DFT results

When PbFeO₂ in P4/mmm is calculated with PBE, the cell volume per atom is 14 Å^3/atom.

When TaVMoO8 in Cm (+2% uniaxial strain along [001]) is calculated with PET-OMat-S (machine-learned potential), the cell volume per atom is 14 Å^3/atom.

When a 2D slab of InSbSTe₂ is calculated with PBE, the calculated energy gap is 0.5 eV.

We ran r2SCAN+rVV10 on Ba₂Bi₂Te₅ in P3̄m1 and found that its density of states N(E) averaged over approximately EF ± 0.2 eV is 1.085 states/eV per atom.

When AlNbO₄ in P4̄2₁m is calculated with PET-OMat-S (machine-learned potential) (remark: without LO-TO splitting), the top zone-centre optical mode is 881 1/cm.

We ran PBEsol on Li₄YSbO₆ in C2 and found that its Sb-site bond length averaged over the 6 nearest neighbours is 2.010 Å.

We ran PBEsol on 4H-BaMnO₃ (biaxially strained by +3% in the (112̄0) plane, cell otherwise fixed) (remark: not the ground state; doubtful) and found that its energy relative to the unstrained structure is 21.44 meV per atom.

We ran rev-vdW-DF2 on InGa₇Te₃Se₅ in P3m1 (remark: doubtful: it includes the strain energy of another functional's geometry) and found that its ΔEf is -0.4 eV atom⁻¹.

When TlGa3AlP5 in R3m is calculated with PET-MAD-S 1.6 (machine-learned potential) (remark: without LO-TO splitting), the top zone-centre optical mode is 445 1/cm.

We ran PET-MAD-S 1.6 (machine-learned potential) on CdGa₂O₄ spinel (uniaxial [110] strain of -1%) and found that its energy relative to the unstrained structure is 0.613 meV per atom and its stress along the uniaxial loading direction (positive for tension) is -1.652 GPa.

We ran mBJ on YHfNO₂ in Pmma and found that its CBM effective mass is 0.59 m_e.

When Y2OTe2 in P-6m2 (-2% uniaxial strain along [0001]) is calculated with r2SCAN, the average transverse strain is 0.280 %.

When GeSi3 in P3m1 (at 1 GPa) is calculated with GFN1-xTB (tight binding), the CBM effective mass is 0.30 m_e.

We ran PBE+U on Na3V4O8 in Pmmn and found that its cell volume per atom is 12 Å^3/atom.

When CoCuAl in P3m1 is calculated with PBEsol, the density is 6.882 g/cm^3, the mean nearest-neighbour distance is 2.467 Å, the a-axis length is 2.632 Å, the c-axis lattice parameter is 6.009 Å and the Cu-site bond length averaged over the 12 nearest neighbours is 2.593 Å.

We ran TPSS on WRuIr2O8 in Pmmm and found that its density of states N(E) averaged over approximately EF ± 0.4 eV is 0.450 states/eV per atom.

Experiment gives TaS2 (Fmm2) a volume of 35.06 Å³/atom (diffraction). When 3R-TaS₂ is calculated with PBE+D3(BJ), the cell volume per atom is 19 Å^3/atom.

When GdPt₃ in Pm3̄m is calculated with PBEsol, the net spin moment is 1.8 Bohr magnetons per atom.

We ran LDA on MnFe₂PtNi₈ in Pmmm and found that its density is 10.67 g/cm^3, its mean nearest-neighbour distance is 2.437 Å, its a-axis length is 3.508 Å, its unit-cell edge length b is 3.515 Å, its c-axis lattice parameter is 10.49 Å and its Pt-site bond length averaged over the 12 nearest neighbours is 2.527 Å.

We ran PBE+D3(BJ) on NbWS₄ in P6̄m2 (biaxially strained by +1.5% in the (0001) plane) and found that its cell volume per atom is 19 Å^3/atom.

Measurements on Ag (Fm-3m) find a Poisson's ratio of 0.38 (fcc), a longitudinal speed of sound of 3.65 km/s (isotropic), a transverse speed of sound of 1590 m/s, or 1.59 km/s (from measured elastic properties) and a Debye temperature of 226 K. We ran PBE on Ag in Fm3̄m and found that its polycrystalline Poisson's ratio ν (Hill average) is 0.363, its longitudinal sound velocity vl (polycrystalline) is 3.561 km/s, its transverse wave speed cT in a polycrystalline solid is 1.652 km/s and its θD^el is 212.1 K.

We ran LDA on cubic perovskite CsCaF₃ and found that its calculated lowest direct bandgap is 6.596 eV.

We ran PBEsol on Hf₃ZrMoWN₆ in R3 (biaxially strained by -1.2% in the (0001) plane) and found that its cell volume per atom is 11 Å^3/atom.

When Al4TeSe2S in P3m1 (-0.8% uniaxial strain along [1-100]) is calculated with PBE+D3(BJ), the average transverse strain is 0.175 %.

We ran r2SCAN on BaSn₂PAs in P4mm (at 3 GPa) and found that its volumetric strain is -7.201 %.

When TiSnS₃Se in P3m1 (biaxially strained by -4.5% in the (0001) plane) is calculated with PET-OMat-S+D3(BJ) (machine-learned potential), the cell volume per atom is 20 Å^3/atom.

When FeNiTe₂ in P3̄m1 is calculated with LDA, the density of states N(E) averaged over approximately EF ± 0.2 eV is 0.962 states/eV per atom and the mean Fermi velocity ⟨vF⟩ is 3.003 10⁵ m/s.

As measured, unstrained TiO2 (I41/amd) has a volume of 11.35 Å³/atom (298 K, diffraction). When anatase TiO₂ in I4₁/amd (biaxially strained by +1.5% in the (001) plane) is calculated with GFN1-xTB (tight binding), the cell volume per atom is 10 Å^3/atom.

Experiment gives unstrained CuI (sphalerite, F-43m) a band gap of 3.06 eV (298 K). We ran B3LYP on wurtzite CuI in P6₃mc (uniaxial [0001] strain of +0.8%) and found that its calculated energy gap is 2.6 eV.

We ran PBE on CoNiSnSi in P4mm (at the lattice parameters of CoNiGeSi) and found that its mean Fermi velocity ⟨vF⟩ is 3.659 10⁵ m/s.

When Zr₂VNb₂N₅ in R3m is calculated with PET-OMAD-S (machine-learned potential), the bulk modulus is 259 GPa.

We ran PBE on LaNiHgSi in Cmmm (at the lattice parameters of LaNiZnSi) and found that its mean nearest-neighbour distance is 2.511 Å and its Hg-site bond length averaged over the 4 nearest neighbours is 2.576 Å.